| compound | space group | case | theory | remark | result | lab value |
|---|---|---|---|---|---|---|
| AlInGa4P4As2 | Cm | - | PBEsol | - | atomic volume 21.8 Å3/atom | - |
| Li2NaO3 | Amm2 | - | PBEsol | - | heat of formation -1.29 eV per atom | - |
| Ge2SbScS5 | P3m1 | - | LDA | - | atomic volume 20.0 Å3/atom | - |
| Co2Fe2N | P4/mmm | 2.5 GPa | PBE | - | volumetric strain -1.183 % | - |
| BeS | P63/mmc | - | PBEsol | - | volumetric mass density 2.831 g/cm³; average nearest-neighbor distance ⟨dNN⟩ 2.293 angstrom; length of lattice vector a 3.269 angstrom; lattice parameter c 5.206 angstrom; shortest interatomic distance involving Be 2.293 angstrom | BeS (cubic, F-43m): density 2.36 g/cm³ (298 K) |
| PbSb2O6 | P-31m | +0.8% biaxial strain in the (10-10) plane | r²SCAN | - | atomic volume 14.9 Å3/atom | unstrained PbSb2O6 (P-31m): volume 14.54 Å³/atom (diffraction) |
| Ge5C7 | Cm | - | LDA | - | density of states N(E) averaged over approximately EF ± 0.4 eV 0.179 states/eV per atom | - |
| Co2RhIr | Cm | uniaxial strain ∥ [010]: -1% | TPSS | - | density of states N(E) averaged over approximately EF ± 0.2 eV 1.415 states/eV per atom; mean Fermi speed 3.015 10⁵ m/s; spin polarisation near the Fermi level -2.43 %; max. atomic spin moment ms 1.330 μB | - |
| ordered Cs0.5Li1.5S | P-3m1 | ε_biax = -1% in the (0001) plane | LDA | - | computed min. direct gap 2.708 eV | - |
| VNbHf2N4 | C2/m | [010] axis strained by +1.6%, remaining dimensions unchanged | PBEsol | - | average nearest-neighbor distance ⟨dNN⟩ 2.167 angstrom; min. N–1NN distance 2.156 angstrom; maximum first-shell N–neighbour separation r_max 2.245 angstrom | - |
| Al2PSb | P3m1 | -3% uniaxial strain along [11-20], other dimensions held | GW (G₀W₀@PBE) | - | computed band gap Eg 0.95 eV | - |
| ordered KCl0.8I0.2 | R-3m | 2 GPa | PBEsol | - | length of lattice vector a 4.380 angstrom; lattice parameter c 53.84 angstrom; volumetric mass density 2.585 g/cm³; average nearest-neighbor distance ⟨dNN⟩ 3.076 angstrom; min. K–1NN distance 3.048 angstrom; maximum first-shell K–neighbour separation r_max 3.330 angstrom | - |
| lithium bismuthate (LiBiO3) | R-3c | - | r²SCAN | doubtful | directionally averaged hole effective mass (harmonic mean) 2.456 mₑ | - |
| LiNa2F3 | P-3m1 | ε_biax = +2% in the (0001) plane | HSE06@PBE | - | computed band gap Eg 8.57 eV | - |
| BaCaLuAsO6 | P42/mmc | +2% biaxial strain in the (001) plane, other dimensions held | PBE | doubtful | directionally averaged hole effective mass (harmonic mean) 1.328 mₑ; E(ε) − E(0) 10.51 meV/atom | - |
| B2 rubidium chloride | - | ε_biax = +1% in the (111) plane | HSE06 | - | computed min. direct gap 6.125 eV | unstrained RbCl (NaCl structure, Fm-3m): band gap 8.5 eV |
| Co3Bi2S2 | C2/m | - | SevenNet-0 (machine-learned potential) | without LO-TO splitting | top zone-centre optical mode 339 cm^-1 | - |
| MnNi2SnS6 | Cm | - | rev-vdW-DF2 | - | length of lattice vector a 6.198 angstrom; cell length b 10.59 angstrom; lattice parameter c 5.825 angstrom; volumetric mass density 4.727 g/cm³; average nearest-neighbor distance ⟨dNN⟩ 2.211 angstrom; β (conventional cell) 117.3 ° | - |
| wurtzite aluminum phosphide | P63mc | 1 GPa | r2SCAN+D3(BJ) | without LO-TO splitting | top zone-centre optical mode 451 cm^-1 | - |
| ordered Sc0.5Ga0.5N | P4/mmm | uniaxial strain ∥ [100]: -0.8% | r²SCAN | - | atomic volume 10.5 Å3/atom | - |
| LiAsBr4 | C2/m | - | r2SCAN+D3(BJ) | - | atomic volume 26.4 Å3/atom | - |
| trigonal tellurium | P3121 | ε_biax = +3% in the (0001) plane | PBEsol+D3 | - | lowest zone-center optical phonon frequency (negative if imaginary) 78.15 cm^-1 | - |
| W3GeSi5 | Cm | uniaxial strain ∥ [010]: +3% | LDA | doubtful | density of states N(E) averaged over approximately EF ± 0.2 eV 0.099 states/eV per atom | - |
| Bi2Te2S | R-3m | - | PBE+D3(BJ) | without LO-TO splitting | top zone-centre optical mode 192 cm^-1 | - |
| Ni3PtCo2Fe2 | P4mm | - | r²SCAN | - | magnetic moment per atom 1.51 μB/atom | - |
| orthorhombic TiLa2O5 | - | ε_biax = -2% in the (001) plane | PBEsol | - | maximum first-shell La–neighbour separation r_max 2.550 angstrom; strain perpendicular to the (001) plane 2.653 % | - |
| ordered Zr0.5Ti0.5O2 | P2/c | ε_biax = +1% in the (010) plane | MACE-MPA-0 (machine-learned potential) | - | E(ε) − E(0) 1.645 meV/atom; direction-averaged in-plane stress σip (positive for tension) 1.967 GPa | - |
| K2La2Si3O10 | I4/mmm | - | r²SCAN | - | directionally averaged hole effective mass (harmonic mean) 1.327 mₑ | - |
| rock-salt lanthanum monoselenide | Fm-3m | - | PBEsol | - | incompressibility 78 GPa | bulk modulus 74 GPa |
| nickel monophosphide (NiP) | P63/mmc | fixed NiAs cell | AM05 | - | magnetic moment per atom 0.00 μB/atom | - |
| SnSi5C4Ge2 | R3 | - | LDA | - | heat of formation 0.28 eV per atom | - |
| AlRuLa2O6 | P4/mmm | - | PBE | - | volumetric mass density 7.033 g/cm³; average nearest-neighbor distance ⟨dNN⟩ 2.080 angstrom; length of lattice vector a 3.902 angstrom; lattice parameter c 7.783 angstrom; average Ru-site bond length (6 nearest neighbors) 1.979 angstrom | - |